B3PW91 run on zinc-blende gallium nitride (space group F4̄3m, cubic) finished: calculated smallest valence-to-conduction band gap at the same k-point = 2.988 eV [experiment: band gap 3.3 eV (zincblende, 0 K)]
HSE06@PBE run on cubic sodium hydride (space group Fm3̄m, cubic) finished: calculated smallest valence-to-conduction band gap at the same k-point = 5.810 eV
HSE06@PBE run on rhombohedral lead cadmium telluride PbCdTe₂ (space group R3m, rhombohedral) finished: calculated smallest valence-to-conduction band gap at the same k-point = 1.895 eV
HSE06@PBE run on KTaO3 (space group R-3) finished: calculated smallest valence-to-conduction band gap at the same k-point = 6.590 eV [experiment: KTaO3 (Pm-3m): smallest direct gap 4.35 eV (single crystal, spectroscopic ellipsometry)]
PBE0@PBE run on rhombohedral InBPSb (space group R3m, rhombohedral) finished: calculated smallest valence-to-conduction band gap at the same k-point = 1.949 eV
HSE06@PBE run on monoclinic Cd₈SSe₇ (space group Pm, monoclinic), +4.5% shear, axes [100] and [001] finished: calculated smallest valence-to-conduction band gap at the same k-point = 1.446 eV
DFT (LDA) run on trigonal strontium magnesium nitride SrMg₂N₂ (space group P3̄m1, trigonal), -1.2% equibiaxial strain in (0001) finished: calculated smallest valence-to-conduction band gap at the same k-point = 1.723 eV
PBE+D3(BJ) run on hexagonal copper(I) bromide (space group P6₃/mmc, hexagonal) finished: calculated smallest valence-to-conduction band gap at the same k-point = 0.402 eV [experiment: CuBr (cubic, F-43m): band gap 2.94 eV (300 K, direct)]
TPSS run on monoclinic zirconium tetraiodide (space group P2/c, monoclinic) finished: calculated smallest valence-to-conduction band gap at the same k-point = 1.904 eV
HSE06@PBE run on Mo2SSe3 (space group P-3m1) finished: calculated smallest valence-to-conduction band gap at the same k-point = 1.831 eV
PBE+D3 run on In4Se3S (space group P3m1), +1% biaxial strain in the (0001) plane finished: calculated smallest valence-to-conduction band gap at the same k-point = 0.266 eV
DFT (PBE) run on rhombohedral scandium indium nitride ScInN₂ (space group R3̄m, rhombohedral), -0.75% [0001] uniaxial strain finished: calculated smallest valence-to-conduction band gap at the same k-point = 2.631 eV
hybrid DFT (HSE06) run on La2LuAlO6 (space group R-3) finished: calculated smallest valence-to-conduction band gap at the same k-point = 6.387 eV
DFT (r2SCAN) run on orthorhombic In₂GaAs₂Sb (space group Imm2, orthorhombic) finished: calculated smallest valence-to-conduction band gap at the same k-point = 0.156 eV
HSE06@PBE run on tetragonal SnGeSi₆ (space group P4̄2m, tetragonal), +2.25% [110] uniaxial strain, lateral dimensions fixed finished: calculated smallest valence-to-conduction band gap at the same k-point = 0.637 eV
PBE0@PBE run on monoclinic Ge₃Si₃N₈ (space group Pm, monoclinic), +1.5% shear, axes [100] and [010] finished: calculated smallest valence-to-conduction band gap at the same k-point = 5.634 eV
GW (G₀W₀@PBE) run on 2H-tin disulfide, +3% shear, axes [112̄0] and [11̄00] finished: calculated smallest valence-to-conduction band gap at the same k-point = 2.582 eV [experiment: unstrained SnS2 (P-3m1): smallest direct gap 2.88 eV (optical measurement)]
DFT (PBE) run on HfO2 (space group P3121) finished: calculated smallest valence-to-conduction band gap at the same k-point = 4.528 eV [experiment: HfO2 (phase not stated): smallest direct gap 5.9 eV]
DFT (LDA) run on Pt₂SSe₃, 2D form, ε_biax = +2% in plane finished: calculated smallest valence-to-conduction band gap at the same k-point = 1.359 eV
DFT (PBE) run on Ba6GeN2Te (space group P-6m2), -1% biaxial strain in the (0001) plane finished: calculated smallest valence-to-conduction band gap at the same k-point = 0.389 eV
DFT (PBEsol) run on orthorhombic tungsten molybdenum oxide W₂MoO₉ (space group Cmmm, orthorhombic), +1.2% equibiaxial strain in (001) finished: calculated smallest valence-to-conduction band gap at the same k-point = 0.918 eV
PBE0@PBE run on trigonal mercury zinc sulfide HgZn₅S₆ (space group P3m1, trigonal) finished: calculated smallest valence-to-conduction band gap at the same k-point = 2.749 eV
PBE+D3(BJ) run on triclinic Mg₄SnGeSi₂N₈ (space group P1, triclinic), -2% [001] uniaxial strain finished: calculated smallest valence-to-conduction band gap at the same k-point = 3.102 eV
PBEsol+D3(BJ)-ATM run on tetragonal lithium hydroxide (space group P4/nmm, tetragonal), -1.6% [110] uniaxial strain finished: calculated smallest valence-to-conduction band gap at the same k-point = 4.280 eV